Task: estimate the PBEsol result for Hf₂ZrTiO₈ (space group No. 10) (uniaxial strain ε = +0.5% along [001]).
Answer: calculated energy gap 2.3 eV

Task: estimate the PBE+D3(BJ) result for Mo2S3Se (space group P3m1) (+1% uniaxial strain along [1-100]).
Answer: calculated energy gap 0.7 eV
Measurements on Mo2S3Se (alloy, P63/mmc) find an optical gap of 1.79 eV (1 layer, photoluminescence).

Q: What does SCAN give for zeta′-Au₅Sn?
A: The calculated energy gap is 0.0 eV.
In experiments on it, the band gap is 0 eV (a metal, no gap).

Task: estimate the WC result for Cu₃In (space group No. 221) (at the lattice parameters of Cu₃Ge).
Answer: calculated energy gap 0.0 eV

Q: What does PBEsol give for Y₂Mn₂O₇ (space group No. 227) (spins antiparallel between neighbouring (001) planes)?
A: The calculated energy gap is 0.8 eV.

Q: What does r2SCAN give for Te2V2O9 (space group Fdd2) (+1.5% biaxial strain in the (001) plane)?
A: The calculated energy gap is 2.3 eV.
Experimentally, unstrained Te2V2O9 (Fdd2) has a band gap of 2.0 eV (single crystal, absorption edge).

Q: What does HSE06@PBE give for Cs₂Pb₂Cl₃Br₃ (space group No. 8) (under biaxial strain of +1.6% in the (100) plane)?
A: The calculated energy gap is 2.3 eV.
Experimentally, unstrained CsPbBr1.5Cl1.5 (alloy, Pnma) has a band gap of 2.72 eV.

Task: estimate the GW (G0W0 from PBE) result for Al₃GaS₆ (space group No. 146) (uniaxial strain ε = +1.5% along [0001]).
Answer: calculated energy gap 2.7 eV

Task: estimate the HSE06 result for La₂GaAlO₆ (space group No. 148).
Answer: calculated energy gap 5.9 eV

Q: What does HSE06@PBE give for Mo2SSe3 (space group P-6m2) (-1% biaxial strain in the (0001) plane)?
A: The calculated energy gap is 0.9 eV.

Q: What does PBE0@PBE give for SnSi5C6 (space group P3m1)?
A: The calculated energy gap is 2.3 eV.

Q: What does revPBE give for BiAs₃Se₂Te₄ (space group No. 44) (at the lattice parameters of BiP₃Se₂Te₄)?
A: The calculated energy gap is 0.0 eV.